| compound | symmetry | case | experiment | functional | remark | result |
|---|---|---|---|---|---|---|
| trigonal NaKFrP | No. 164 | - | - | r²SCAN+D3(BJ)+SOC | doubtful: it relaxed to a cell whose proportions differ from the given one's by over 8% | average volume per atom 35.9 Å3/atom |
| tetragonal Co5Ta4P5 | No. 82 | P = 4 GPa | - | HSE | - | unit-cell edge length a 8.536 Å; c-axis lattice parameter 5.448 Å; density 9.815 g cm⁻³; mean nearest-neighbour (NN) spacing 2.321 Å; avg. 1NN shell distance (Co site) 2.340 Å |
| FeCoPtPd | Pmmm | - | - | EAM (force field) | - | average volume per atom 13.0 Å3/atom |
| rhombohedral ZnLuPO | No. 166 | -1.2% uniaxial deformation along [0001] | - | HSE | - | average volume per atom 15.9 Å3/atom |
| orthorhombic PH3 | No. 40 | - | - | sX-LDA | - | computed band gap 4.45 eV |
| ScInGaCoO6 | R3 | - | - | LDA | doubtful: it includes the strain energy of another functional's geometry | heat of formation -2.30 eV atom⁻¹ |
| TaTi2O6 | P312 | - | - | GGA-PBEsol | - | average volume per atom 10.7 Å3/atom |
| orthorhombic PdTiGe | No. 62 | -1.5% (100) biaxial strain | - | GGA-PBEsol | - | DOS within ~0.4 eV of EF 0.437 states/eV per atom; E_strain 6.520 meV per atom; mean in-plane stress σ∥ (positive = tensile) -4.591 GPa |
| β-Sn | - | -1.2% uniaxial deformation along [001] | unstrained Sn (I41/amd): volume 27.05 Å³/atom (diffraction) | SG4 | - | average volume per atom 26.5 Å3/atom |
| ScNaCs2Cl6 double perovskite | No. 225 | (001)-plane biaxial strain: +2%, cell clamped out of plane | - | GGA-PBEsol | doubtful | harmonic average of the effective mass of holes over crystal directions 1.786 m_e |
| trigonal Mg2SiSe4 | No. 164 | - | - | vdW-DF2 | doubtful: it includes the strain energy of another functional's geometry | heat of formation -0.90 eV atom⁻¹ |
| monoclinic Mo3WTa | No. 8 | -2.4% (001) biaxial strain | - | r²SCAN | - | d_max from Ta to its first coordination shell 2.844 Å; strain component in the direction normal to (001) 2.786 % |
| orthorhombic CoWGe | No. 62 | - | - | MACE-MPA-0 (machine-learned potential) | - | heat of formation -0.05 eV atom⁻¹ |
| trigonal MgSr2Te3 | No. 164 | - | - | LDA | - | average volume per atom 31.4 Å3/atom |
| tetragonal Cr4WTa5 | No. 123 | P = 3 GPa | - | r²SCAN+rVV10 | - | DOS within ~0.2 eV of EF 0.920 states/eV per atom |
| trigonal AlIn2NAs2 | No. 164 | - | - | HSE12 | - | DOS within ~0.2 eV of EF 0.230 states/eV per atom |